Al3Pt4W [P4/mmm] / optB88-vdW / volume per atom: 14.9 Å³ per atom
CsRbK4Te2H2 [I4/mmm] / r²SCAN / volume per atom: 33.5 Å³ per atom
CuSn4 [Ccce] / HSE / volume per atom: 24.0 Å³ per atom
SnPbSSe [C2/m] / vdW-DF2 / volume per atom: 30.3 Å³ per atom
AlSe (aluminum monoselenide) [R-3m] / rev-vdW-DF2 / volume per atom: 25.3 Å³ per atom
GaTi2N [R-3m] / GGA-PBEsol / volume per atom: 12.7 Å³ per atom
MoCs2Cl5 [P4/mmm] / HSE (remark: not the ground state) / volume per atom: 36.0 Å³ per atom
Y3As2Bi [P-3m1], +1.6% biaxial strain in the (0001) plane / GGA-PBEsol / volume per atom: 26.2 Å³ per atom
Y2AsTe [R-3m] / r²SCAN-L / volume per atom: 26.8 Å³ per atom
Sn2CdPb2S5 [R-3m] / WC / volume per atom: 24.1 Å³ per atom
TlCu3S2 [C2/m] / HSE / volume per atom: 18.6 Å³ per atom
Pd5AgTa4 [Cmmm] / HSE12 / volume per atom: 16.1 Å³ per atom
AlCr2B [P63/mmc], +0.8% uniaxial strain along [11-20] / r²SCAN+rVV10 / volume per atom: 11.2 Å³ per atom
YPt2Zn [P4/mmm] / PET-OMat-S (machine-learned potential) / volume per atom: 17.9 Å³ per atom
Mg2Sn3S5 [R-3m] / r²SCAN / volume per atom: 21.9 Å³ per atom
SrP [C2/m] / HSE / volume per atom: 31.7 Å³ per atom [experiment: SrP (P-62m): volume 28.14 Å³/atom (diffraction)]
AlSbO3 [R3m] / MACE-MPA-0 (machine-learned potential) / volume per atom: 12.1 Å³ per atom
Ag3Cu2NaCl6 [C2] / r²SCAN / volume per atom: 24.1 Å³ per atom
Ta3Ti3C2N4 [P3m1] / GGA-PBEsol / volume per atom: 10.1 Å³ per atom
Sn2CdMgP4 [I-4] / r²SCAN / volume per atom: 25.3 Å³ per atom
ThCdLi2Te4 [P2/m] / GGA-PBEsol / volume per atom: 27.8 Å³ per atom
MgGeP2 [I-42d] / MS1 / volume per atom: 22.1 Å³ per atom
Ba6SeSTe4 [C2/m] / PET-MAD-S 1.6 (machine-learned potential) / volume per atom: 40.4 Å³ per atom
MnFeB2 [Amm2] / AM05 / volume per atom: 7.9 Å³ per atom
MnB2 [Cmmm] / r²SCAN (remark: not the ground state) / volume per atom: 7.9 Å³ per atom [experiment: MnB2 (P6/mmm): volume 7.92 Å³/atom (diffraction)]
Au3V [R-3m] / GGA-PBEsol / volume per atom: 16.6 Å³ per atom
V6B3C [Amm2] / r²SCAN+SOC / volume per atom: 9.6 Å³ per atom
AlNi2 [Cmc21] / rMS-RPBEl / volume per atom: 11.8 Å³ per atom
Ti3S5Te [P31m] / r²SCAN+rVV10 / volume per atom: 21.0 Å³ per atom
AlZnMg [Imma] / HISS / volume per atom: 17.7 Å³ per atom
BiHgRbBrCl5 [P1] / GGA-PBEsol / volume per atom: 34.2 Å³ per atom
InAl3Zn2Zr2 [Fmmm] / r²SCAN / volume per atom: 17.6 Å³ per atom